{"compound": "Zn4SnSiO8", "space_group": "F-43m", "system": "shear strain of +3.6% between the [110] and [001] directions", "method": "r2SCAN meta-GGA", "remark": "doubtful: the differences between the cells may be largely numerical noise or rounding", "electron effective mass [m_e]": 0.27}
{"compound": "SnGeTe2", "space_group": "R3m", "method": "rev-vdW-DF2", "lowest optical phonon at the zone centre (negative if imaginary) [cm⁻¹]": 59.60}
{"compound": "Na2CuScF6", "space_group": "Fm-3m", "method": "r2SCANh", "calculated smallest direct gap [eV]": 1.451}
{"compound": "In2GaAlO6", "space_group": "Cm", "system": "+2% biaxial strain in the (001) plane", "method": "SevenNet-0 (machine-learned potential)", "energy relative to the unstrained cell [meV/atom]": 5.598, "mean in-plane stress, positive in tension [GPa]": 3.774}
{"compound": "ZrSnS3Se", "space_group": "P3m1", "system": "at 4.5 GPa", "method": "DFT-LDA", "calculated band gap [eV]": 0.16}
{"compound": "NiCu", "space_group": "C2/m", "method": "revTPSS", "magnetic moment [μB/atom]": 0.12}
{"compound": "La5Co3Ga2", "space_group": "I2_13", "method": "DFT (PBE)", "volume [Å³/atom]": 23.3}
{"compound": "GeSi3", "space_group": "C2/m", "system": "pressurized to 2 GPa", "method": "MACE-MPA-0 (machine-learned potential)", "volume [Å³/atom]": 20.6}
{"compound": "In2Ga2PAs2Sb", "space_group": "Pmm2", "system": "-0.8% uniaxial strain along [001]", "method": "DFT (PBEsol)", "longest distance from As to its first shell of neighbours [Å]": 2.620, "mean transverse strain [%]": 0.280}
{"compound": "beta-Sn3N4", "space_group": "P6_3/m", "method": "DFT (PBE)", "remark": "doubtful: it includes the strain energy of another functional's geometry", "formation energy [eV/atom]": 0.35}
{"compound": "In2O", "space_group": "Pn-3m", "method": "DFT-LDA", "volume [Å³/atom]": 20.3}
{"compound": "TiN", "system": "same cell size and shape as ZrN", "method": "optB86b-vdW", "density of states at the Fermi level [states/eV per atom]": 0.610, "mean Fermi velocity [10⁵ m/s]": 5.285}
{"compound": "PaBr4", "space_group": "I4_1/amd", "method": "r2SCAN meta-GGA", "magnetic moment [μB/atom]": 0.20}
{"compound": "NbWS4", "space_group": "P-6m2", "method": "rVV10", "volume [Å³/atom]": 19.3}
{"compound": "V4Ni4SnSi3", "space_group": "P-43m", "method": "DFT (PBE)", "volume [Å³/atom]": 14.5}
{"compound": "Mo3Nb2VS12", "system": "2D sheet, ε_biax = -1.5% in plane", "method": "GFN1-xTB (tight binding)", "density of states within about 0.2 eV of the Fermi level [states/eV per atom]": 0.771, "energy relative to the unstrained cell [meV/atom]": 3.575, "mean in-plane stress, positive in tension [N/m]": -1.412}
{"compound": "hexagonal-diamond Ge", "method": "LAK", "volume [Å³/atom]": 24.3, "experimental value": "Ge (Fd-3m): volume = 22.63 Å³/atom (diffraction)"}
{"compound": "cubic Laves phase ScAl2", "system": "(001) biaxial strain, ε = +1.5%", "method": "WC", "volume [Å³/atom]": 18.3}
{"compound": "tetragonal K2SnBr6", "system": "(001) biaxial strain, ε = +2.4%", "method": "DFT (PBE)", "strain normal to the (001) plane [%]": -2.289}
{"compound": "Rb2PbCdI6", "space_group": "P4/mmm", "method": "PET-MAD-S 1.6 (machine-learned potential)", "volume [Å³/atom]": 46.6}
{"compound": "KPrH2", "space_group": "P-3m1", "system": "at 1.5 GPa", "method": "PET-OMat-S (machine-learned potential)", "volume [Å³/atom]": 18.9}
{"compound": "BaCdSb2", "space_group": "I4/mmm", "method": "DFT (PBE)", "volume [Å³/atom]": 33.0}
{"compound": "TaNbCN", "space_group": "R3m", "method": "DFT-LDA", "volume [Å³/atom]": 10.7}
{"compound": "MoTe2", "system": "sheet, -1.6% uniaxial strain in its plane, at right angles to a shortest lattice vector", "method": "DFT-LDA", "remark": "doubtful", "electron effective mass [m_e]": 0.59}
{"compound": "Cd3SeTe2", "space_group": "Imm2", "system": "(010) biaxial strain, ε = -0.75%", "method": "HSE06@PBE", "calculated band gap [eV]": 1.20}
{"compound": "WAs", "space_group": "I41md", "system": "on the lattice of TaAs", "method": "DFT (PBE)", "calculated band gap [eV]": 0.00}
{"compound": "TaNbN2", "space_group": "C2/m", "system": "-2.4% uniaxial strain parallel to [100]", "method": "DFT (PBE)", "density of states within about 0.2 eV of the Fermi level [states/eV per atom]": 0.357, "uniaxial stress, positive in tension [GPa]": -7.147}
{"compound": "MgTiSe3", "space_group": "P4mm", "method": "rev-vdW-DF2", "remark": "doubtful", "hole mass (harmonic mean over directions) [m_e]": 0.699}
{"compound": "Na3As", "space_group": "P63/mmc", "method": "optB86b-vdW", "lowest optical phonon at the zone centre (negative if imaginary) [cm⁻¹]": 57.78}
{"compound": "GeSnO3", "space_group": "Pm-3m", "method": "SevenNet-0 (machine-learned potential)", "remark": "without LO-TO splitting", "highest zone-center phonon [cm-1]": 785}
{"compound": "PtGa4", "space_group": "Fmmm", "method": "revTPSS", "volume [Å³/atom]": 17.8}
{"compound": "PbSi2Ge3", "space_group": "C222", "system": "(010) biaxial strain, ε = -1.5%", "method": "DFT (PBE)", "longest distance from Pb to its first shell of neighbours [Å]": 2.680, "strain normal to the (010) plane [%]": 1.181}